Calculated properties

ZrVAs₂ (#186), lattice fixed to that of ZrTiAs₂ | GGA-PBEsol | D(E) averaged from about 0.2 eV below to about 0.2 eV above E_F: 0.919 states/eV per atom | degree of spin polarisation around E_F: 60.57 % | largest single-site spin moment (m_max): 1.160 Bohr magnetons
V₂In (#139) | HSE | D(E) averaged from about 0.2 eV below to about 0.2 eV above E_F: 0.445 states/eV per atom | Fermi-surface average of v_F: 5.468 10⁵ m/s | VRH shear modulus G: 96.15 GPa | aggregate Young's modulus Y (VRH): 237.4 GPa | elastic constant C11: 265.6 GPa | elastic constant C12: 121.2 GPa
ordered Ge₀.₅Sn₀.₅PbC (#119) | LDA | D(E) averaged from about 0.2 eV below to about 0.2 eV above E_F: 0.407 states/eV per atom
bcc Mo, (111) plane strained biaxially by +1.6% | OFR2 | D(E) averaged from about 0.2 eV below to about 0.2 eV above E_F: 0.611 states/eV per atom | Fermi-surface average of v_F: 7.899 10⁵ m/s | direction-averaged Drude plasma frequency: 8.474 eV | intraband plasma frequency ω_p (E ∥ ab): 8.473 eV | c-axis Drude plasma frequency: 8.475 eV | product of resistivity and electron mean free path, averaged over directions: 6.175 10⁻¹⁶ Ω m²; vs experiment: Mo (Im-3m): product of resistivity and mean free path = 7.7 10⁻¹⁶ Ω m² (film, 295 K, by Fuchs' model, Fuchs-Sondheimer fit of resistivity against thickness); unstrained Mo (Im-3m): plasma energy = 7.46 eV (Drude fit by eye to infrared optical constants), plasma energy = 5.78 eV (from infrared Drude fit, optical)
Ta₂VCN₂ (#8), lattice fixed to that of Ta₂NbCN₂ | revTPSS | D(E) averaged from about 0.2 eV below to about 0.2 eV above E_F: 0.606 states/eV per atom
NbTiCN (#10), lattice fixed to that of VTiCN | HSE | D(E) averaged from about 0.2 eV below to about 0.2 eV above E_F: 0.234 states/eV per atom
AuPd₄In (#156), lattice fixed to that of AuAg₄In | r²SCAN+SOC (remark: doubtful) | D(E) averaged from about 0.2 eV below to about 0.2 eV above E_F: 1.005 states/eV per atom
body-centered tetragonal In, -0.8% strain applied along the [110] axis | r²SCAN+SOC | D(E) averaged from about 0.2 eV below to about 0.2 eV above E_F: 0.406 states/eV per atom | Fermi-surface average of v_F: 16.34 10⁵ m/s | direction-averaged Drude plasma frequency: 10.61 eV | product of resistivity and electron mean free path, averaged over directions: 7.416 10⁻¹⁶ Ω m²; vs experiment: unstrained In (I4/mmm): plasma energy = 10.9 eV (unrestricted Drude plus two-Lorentz fit)
RhPt₂Pd (#123) | r²SCAN-L | D(E) averaged from about 0.2 eV below to about 0.2 eV above E_F: 2.053 states/eV per atom | Fermi-surface average of v_F: 2.611 10⁵ m/s
V₄AuGa (#65) | LDA | D(E) averaged from about 0.2 eV below to about 0.2 eV above E_F: 1.230 states/eV per atom
orthorhombic Ti₃Sn | r²SCAN | D(E) averaged from about 0.2 eV below to about 0.2 eV above E_F: 1.044 states/eV per atom
VCoSi (#186) | HSE | D(E) averaged from about 0.2 eV below to about 0.2 eV above E_F: 0.182 states/eV per atom
TiNi₂Al (#194) | OFR2 | D(E) averaged from about 0.2 eV below to about 0.2 eV above E_F: 0.694 states/eV per atom
Ga₂AlN₂P (#156), (112̄0) plane strained biaxially by +1% | r²SCAN | D(E) averaged from about 0.2 eV below to about 0.2 eV above E_F: 0.060 states/eV per atom | direction-averaged Drude plasma frequency: 1.724 eV | product of resistivity and electron mean free path, averaged over directions: 87.71 10⁻¹⁶ Ω m² | strain energy E_s: 2.496 meV per atom | average in-plane stress (tensile positive): 2.932 GPa
Ca3Ag (P-6m2), on the lattice of Ca3Mg | LDA (VWN) | D(E) averaged from about 0.2 eV below to about 0.2 eV above E_F: 0.871 states/eV per atom | Fermi-surface average of v_F: 3.735 10⁵ m/s
VIr₂Zn (#123), (001) plane strained biaxially by -2% | HSE | D(E) averaged from about 0.2 eV below to about 0.2 eV above E_F: 0.529 states/eV per atom | Fermi-surface average of v_F: 6.293 10⁵ m/s | strain energy E_s: 10.44 meV per atom | average in-plane stress (tensile positive): -6.602 GPa
TaRuIrCo (#47) | LAK | D(E) averaged from about 0.2 eV below to about 0.2 eV above E_F: 0.772 states/eV per atom | Fermi-surface average of v_F: 3.902 10⁵ m/s
WZnAl₂ (#119), under 5 GPa pressure | MS2 | D(E) averaged from about 0.2 eV below to about 0.2 eV above E_F: 0.131 states/eV per atom
VCo₃Zn₂ (#123) | HSEsol | D(E) averaged from about 0.2 eV below to about 0.2 eV above E_F: 0.273 states/eV per atom
WSn (P6/mmm), on the lattice of VSn | WC | D(E) averaged from about 0.2 eV below to about 0.2 eV above E_F: 0.521 states/eV per atom
Pd₂CuSn₄ (#166) | HSE | D(E) averaged from about 0.2 eV below to about 0.2 eV above E_F: 0.292 states/eV per atom | VRH shear modulus G: 34.45 GPa | aggregate Young's modulus Y (VRH): 91.51 GPa | elastic constant C11: 125.1 GPa | elastic constant C12: 71.03 GPa | elastic constant C13: 66.05 GPa
TiTa₂Ru (#139) | WC | D(E) averaged from about 0.2 eV below to about 0.2 eV above E_F: 0.687 states/eV per atom
CeCoGe₃ (#107), +1% strain applied along the [100] axis | GGA-PBEsol | D(E) averaged from about 0.2 eV below to about 0.2 eV above E_F: 1.283 states/eV per atom | strain energy E_s: 0.876 meV per atom | uniaxial stress (tension positive): 1.599 GPa
NbW4 (I4/m) | GGA-PBEsol | D(E) averaged from about 0.2 eV below to about 0.2 eV above E_F: 0.393 states/eV per atom | VRH shear modulus G: 136.7 GPa | aggregate Young's modulus Y (VRH): 354.9 GPa | elastic constant C11: 480.6 GPa | elastic constant C12: 209.5 GPa | elastic constant C13: 187.6 GPa
CoPtGe (#216) | AM05+SOC | D(E) averaged from about 0.2 eV below to about 0.2 eV above E_F: 0.615 states/eV per atom | Fermi-surface average of v_F: 4.654 10⁵ m/s
W8NbMo (P-1), -4.5% biaxial strain in the (001) plane | r²SCAN | D(E) averaged from about 0.2 eV below to about 0.2 eV above E_F: 0.416 states/eV per atom | strain energy E_s: 114.9 meV per atom | average in-plane stress (tensile positive): -27.19 GPa
Zr₄Nb₃ (#139), lattice fixed to that of Ta₄Nb₃ | GGA-PBEsol | D(E) averaged from about 0.2 eV below to about 0.2 eV above E_F: 1.616 states/eV per atom
WCu₃ (#221) | N12 | D(E) averaged from about 0.2 eV below to about 0.2 eV above E_F: 1.667 states/eV per atom | Fermi-surface average of v_F: 2.023 10⁵ m/s | largest single-site spin moment (m_max): 0.000 Bohr magnetons
Nb₅Mo (#65) | OFR2 | D(E) averaged from about 0.2 eV below to about 0.2 eV above E_F: 1.257 states/eV per atom
ZnIr₂Ga (#225) | r²SCAN | D(E) averaged from about 0.2 eV below to about 0.2 eV above E_F: 0.217 states/eV per atom | Fermi-surface average of v_F: 10.79 10⁵ m/s
ZrAuCl₆ (#2) | vdW-DF3-opt2 | D(E) averaged from about 0.2 eV below to about 0.2 eV above E_F: 0.574 states/eV per atom
HfAu₄ (#87), -0.5% strain applied along the [001] axis | LDA (VWN) | D(E) averaged from about 0.2 eV below to about 0.2 eV above E_F: 0.263 states/eV per atom